AgNiSeTe in R3m, #160 (at 12 GPa) was studied in PW91, where its average band velocity magnitude at EF equals 5.446 10⁵ m/s.

Within DFT-PBEsol, SnGe4SeTe4 in Cm (+2% biaxial strain in the (010) plane) is found to have a strain energy per atom of 5.511 meV atom⁻¹ and an average in-plane normal stress (+ tensile, − compressive) of 1.658 GPa.

As measured, unstrained HfAl3 (I4/mmm) has a = 3.99, c = 17.15 Å (X-ray diffraction) and a density of 6.31 g/cm³ (X-ray). D023 HfAl3 in I4/mmm (+1.5% biaxial strain in the (100) plane) was studied in DFT (r2SCAN), where its cell parameter along the c axis equals 17.31 Å, its density equals 6.263 g/cc, its mean distance to the closest neighbouring atom equals 2.820 Å, its d_min(Al–first shell) equals 2.819 Å, its largest Al–ligand distance in the first coordination shell equals 3.025 Å and its out-of-plane strain normal to (100) equals -0.794 %.

NaYIr5Cu5 in Cmm2, #35 was studied in PET-MAD-S 1.6 (machine-learned potential) (remark: without LO-TO splitting), where its highest Γ-point phonon frequency equals 318 1/cm.

Within SevenNet-0 (machine-learned potential), dicopper oxide in Pn-3m, #224 is found to have a lowest zone-centre optic mode frequency (negative when imaginary) of -33.36 1/cm.

Within DFT-PBEsol, ordered Fe3Ge0.5Si0.5 in P4/mmm, #123 (+1% biaxial strain in the (001) plane) is found to have an atomic volume of 11.3 Å³ per atom.

ScAl3O6 in Cm, #8 was studied in mBJ, where its calculated smallest direct gap equals 5.598 eV.

Within DFT-PBEsol, Ti3W2Al11 in P4mm, #99 is found to have a lattice constant a of 3.842 Å, a cell parameter along the c axis of 16.47 Å, a density of 5.520 g/cc, a mean distance to the closest neighbouring atom of 2.717 Å, a d_min(Al–first shell) of 2.717 Å and a largest Al–ligand distance in the first coordination shell of 2.871 Å.

B4 magnesium selenide was studied in PET-MAD-S 1.6 (machine-learned potential), where its C44 equals 15.53 GPa, its Hill-averaged Poisson ratio equals 0.338, its isotropic aggregate VP equals 4.660 km s⁻¹, its shear sound speed (polycrystalline) equals 2.307 km s⁻¹ and its Debye temperature (elastic) equals 259.0 K.

Within DFT-PBE, a two-dimensional crystal of vanadium disulfide (+3% biaxial strain in its plane) is found to have a magnetic moment per atom of 0.33 μB per atom.

Zr2GeSi3 in C2 was studied in DFT-PBEsol, where its average distance from the Zr site to its 10 nearest neighbors equals 2.834 Å.

Ba2InVO6 in P4/mmm was studied in DFT (r2SCAN), where its density equals 6.532 g/cc, its mean distance to the closest neighbouring atom equals 2.132 Å, its lattice constant a equals 4.079 Å, its cell parameter along the c axis equals 8.198 Å and its average distance from the V site to its 6 nearest neighbors equals 1.954 Å.

HfS2 in Fd-3m was studied in HSE06@PBE, where its calculated smallest direct gap equals 1.567 eV.

When Pd (Fm-3m) is measured, the volume is 14.71 Å³/atom (diffraction). Within DFT-PBE, dhcp Pd in P63/mmc is found to have an atomic volume of 15.3 Å³ per atom.

Within rev-vdW-DF2, ordered Ge0.5Si0.5C in P-6m2, #187 (at 2 GPa) is found to have an atomic volume of 14.2 Å³ per atom.

Within DFT-PBEsol, ScGa2AlS6 in R3, #146 is found to have an atomic volume of 18.4 Å³ per atom.

Within revTPSS, ordered Sc0.25In0.5Ga0.25N in Cm, #8 (at 7.5 GPa) (remark: doubtful) is found to have a harmonic mean of the directional hole effective masses of 1.220 m_e.

Within DFT-PBEsol, HfCd2 in P63/mmc, #194 (+2% biaxial strain in the (0001) plane, other dimensions held) is found to have a density of electronic states g(E) within roughly 0.4 eV on either side of the Fermi level of 0.970 states/eV per atom, a strain energy per atom of 10.95 meV atom⁻¹ and an average in-plane normal stress (+ tensile, − compressive) of 4.349 GPa.

Within DFT (r2SCAN), CsCl-type IrAl (remark: doubtful) is found to have a density of electronic states g(E) within roughly 0.2 eV on either side of the Fermi level of 0.207 states/eV per atom and an average band velocity magnitude at EF of 4.197 10⁵ m/s.

Within SCAN, tungsten triselenide in P4/mbm, #127 (remark: doubtful: it includes the strain energy of another functional's geometry) is found to have a heat of formation of 0.03 eV atom⁻¹.

Within DFT-PBE, Ga3PAs2 in P3m1, #156 (-0.75% biaxial strain in the (0001) plane) is found to have an out-of-plane strain normal to (0001) of 0.313 %.

Within DFT-PBE, V3Co2NiSi3 in P3m1, #156 is found to have a lattice constant a of 3.826 Å, a cell parameter along the c axis of 9.641 Å, a density of 5.620 g/cc, a mean distance to the closest neighbouring atom of 2.336 Å, a d_min(Ni–first shell) of 2.338 Å and a largest Ni–ligand distance in the first coordination shell of 2.578 Å.

ordered Ca3AsCl1.5Br1.5 in Pmmm, #47 was studied in DFT-PBEsol, where its relative energy E_rel (reference: P-4m2 ordering) equals 2.682 meV atom⁻¹ and its harmonic mean of the directional hole effective masses equals 0.358 m_e.

When YNbO4 (β-fergusonite, C2/c) at ambient pressure is measured, the density is 5.57 g/cm³ (calculated from cell). YNbO4 in Cmmm (at 5 GPa) was studied in DFT-PBE, where its lattice constant a equals 6.887 Å, its b-axis lattice constant equals 7.074 Å, its cell parameter along the c axis equals 3.223 Å, its density equals 5.198 g/cc, its mean distance to the closest neighbouring atom equals 2.020 Å and its d_min(Y–first shell) equals 2.206 Å.

W3MoO12 in Pmmm was studied in DFT-PBEsol, where its atomic volume equals 13.6 Å³ per atom.

A two-dimensional crystal of BiSbTe3 was studied in PBE+D3(BJ), where its lowest zone-centre optic mode frequency (negative when imaginary) equals 42.76 1/cm.

Within PW91, VRuSi in P-62m, #189 is found to have a density of electronic states g(E) within roughly 0.2 eV on either side of the Fermi level of 1.159 states/eV per atom, a degree of spin polarisation around EF of 16.48 % and a maximum local spin moment of 0.454 Bohr magnetons.

Within SevenNet-0+D3(BJ) (machine-learned potential), Be5ZnO6 in Cm, #8 is found to have a heat of formation of -2.52 eV atom⁻¹.

Within PBE+D4, Al3PAs2 in C222 (remark: doubtful: it includes the strain energy of another functional's geometry) is found to have a relative energy E_rel (reference: I-4m2 ordering) of -0.677 meV atom⁻¹.

Within DFT (r2SCAN), NaLiNb2Se6 in R32 (remark: doubtful) is found to have a density of electronic states g(E) within roughly 0.2 eV on either side of the Fermi level of 0.151 states/eV per atom.

In experiments on unstrained YN (Fm-3m), the volume is 14.65 Å³/atom (diffraction). rock-salt YN in Fm-3m (-4.5% uniaxial strain along [110]) was studied in DFT-PBE, where its atomic volume equals 14.3 Å³ per atom.

TaVC2 in P4/mmm, #123 was studied in WC+SOC, where its calculated Eg equals 0.00 eV.